* orthorhombic AuRuY (space group Imma): HLE17 density of states within about 0.2 eV of the Fermi level 0.910 states/eV per atom
* hexagonal AlPtV (space group P63/mmc), AFM, alternating (0001) planes: GGA-PBEsol volume 14.2 Å³ per atom
* wurtzite ZnS (space group P63mc), +1.2% shear strain between [1-100] and [11-20]: r²SCAN calculated smallest direct gap 2.759 eV [experiment: unstrained ZnS (2H, P63mc): band gap = 3.91 eV (2 K, gap at Gamma)]
* monoclinic Sn2Co3Pd4 (space group C2/m): HISS density of states within about 0.2 eV of the Fermi level 0.240 states/eV per atom, spin polarisation near the Fermi level -9.22 %, largest spin moment on one atom 2.496 μB
* V5IrSi2 (space group P-4m2): r²SCAN density of states within about 0.2 eV of the Fermi level 0.625 states/eV per atom
* trigonal SnVZrSe6 (space group P3m1): MACE-MPA-0 (machine-learned potential) (remark: doubtful: it includes the strain energy of another functional's geometry) formation energy -0.73 eV per atom
* rhombohedral CoIrZr2 (space group R-3m), [110]–[001] shear strain: +2.25%: GGA-PBEsol calculated band gap 0.00 eV
* rhombohedral SnIn4Se8 (space group R3m): GGA-PBEsol density of states within about 0.4 eV of the Fermi level 0.385 states/eV per atom
* cubic AlPt3 (space group Pm-3m), -2% (111) biaxial strain: optB88-vdW density of states within about 0.2 eV of the Fermi level 0.684 states/eV per atom, mean Fermi velocity 3.861 10⁵ m/s, energy relative to the unstrained cell 16.16 meV/atom, mean in-plane stress, positive in tension -8.979 GPa
* hexagonal Co2Cu3Mo (space group P-6m2): LDA density of states within about 0.2 eV of the Fermi level 1.061 states/eV per atom, spin polarisation near the Fermi level -49.68 %, largest spin moment on one atom 1.590 μB
* tetragonal ZnAg2F4 (space group I4/mmm): LDA mean electron effective mass 0.37 electron masses
* rhombohedral SnCr2MnSe6 (space group R3): MACE-MPA-0 (machine-learned potential) shear modulus (Hill average) 24.26 GPa, Young's modulus (Hill average) 63.54 GPa, elastic constant C11 92.69 GPa, elastic constant C12 41.54 GPa, elastic constant C13 40.96 GPa, elastic constant C33 71.95 GPa
* orthorhombic Pt2MgSi2 (space group Cmcm): MACE-MPA-0 (machine-learned potential) shear modulus (Hill average) 37.50 GPa, Young's modulus (Hill average) 103.4 GPa, highest zone-centre vibration of the computed cell 386.4 cm⁻¹, Poisson's ratio (Hill average) 0.379, longitudinal speed of sound in a polycrystal 4.540 km/s, transverse speed of sound in a polycrystal 2.005 km/s
* monoclinic AgCNS: r²SCAN lattice constant a 8.665 Å, lattice constant b 8.094 Å, lattice constant c 8.150 Å, density 3.866 g/cm³, mean distance to the nearest neighbour 1.525 Å, β of the conventional cell 94.02 ° [experiment: a = 8.792, b = 7.998, c = 8.207 Å (293 K, X-ray diffraction, on the paper's own axes), density = 3.746 g/cm³]
* trigonal Hg5MgSeTe5 (space group P3m1): HSE (remark: doubtful: it includes the strain energy of another functional's geometry) formation energy -0.43 eV per atom
* tetragonal NbO2 (space group I41/amd): GGA-PBEsol density of states within about 0.2 eV of the Fermi level 0.248 states/eV per atom
* trigonal VTiZrN3 (space group P3m1), -4.5% (11-20) biaxial strain: GGA-PBEsol density of states within about 0.2 eV of the Fermi level 0.541 states/eV per atom, energy relative to the unstrained cell 75.47 meV/atom, mean in-plane stress, positive in tension -28.02 GPa
* Fe3Se4 (space group Fd-3m): r²SCAN (remark: not the ground state) bulk modulus 70 GPa
* orthorhombic Ru2SrBaO6 (space group Imm2): PBEsol+DMFT largest lasting moment of a d shell in the paramagnet 1.139 μB, largest instantaneous moment of a d shell 1.822 μB, mass enhancement of the quasiparticles 2.377
* trigonal InSiO3 (space group P-31m): SevenNet-l3i5 (machine-learned potential) elastic constant C44 33.15 GPa, Poisson's ratio (Hill average) 0.304, longitudinal speed of sound in a polycrystal 6.010 km/s, transverse speed of sound in a polycrystal 3.190 km/s, elastic Debye temperature 439.3 K
* MgHg3Se4 (space group Pc), -1% uniaxial strain along [001]: BEEF-vdW energy relative to the unstrained cell 0.306 meV/atom, uniaxial stress, positive in tension -0.327 GPa
* VCuZn2 (space group P4/mmm): PBEsol+DMFT (remark: not the ground state) largest lasting moment of a d shell in the paramagnet 2.055 μB, largest instantaneous moment of a d shell 2.755 μB
* orthorhombic ZnIr3La4 (space group Pmm2), [100] axis strained uniaxially by +3%: PET-MAD-S 1.6 (machine-learned potential) volume 24.4 Å³ per atom
* YLu2Sc3Pd6 (space group Immm), -1% uniaxial strain along [001]: HISS calculated band gap 0.00 eV
* rhombohedral C3H12GaN (space group R3m), external pressure of 4 GPa: r2SCAN+D3(BJ) volume 7.4 Å³ per atom [experiment: C3H12GaN (R3m) at ambient pressure: volume = 9.78 Å³/atom (150 K, diffraction)]
* RbCuScF6 (space group P312), on the lattice of RbCuAlF6: rSCAN calculated band gap 0.00 eV
* orthorhombic FeCrH (space group Pmma), +1.5% biaxial strain parallel to (100), zero out-of-plane strain: HSE density of states within about 0.2 eV of the Fermi level 0.509 states/eV per atom
* rhombohedral BiRbSTe (space group R3m): LDA volume 31.8 Å³ per atom
* triclinic C10H8Br2F2Sb2Pt (space group P-1): r²SCAN calculated smallest direct gap 0.635 eV
* tetragonal SnMgSe2 (space group P4/nmm): r²SCAN formation energy -0.88 eV per atom
* rhombohedral AlInY3N5 (space group R3m): LDA volume 12.5 Å³ per atom
* tetragonal Pt9Nb2Mg (space group P4/mmm): LDA density of states within about 0.4 eV of the Fermi level 0.532 states/eV per atom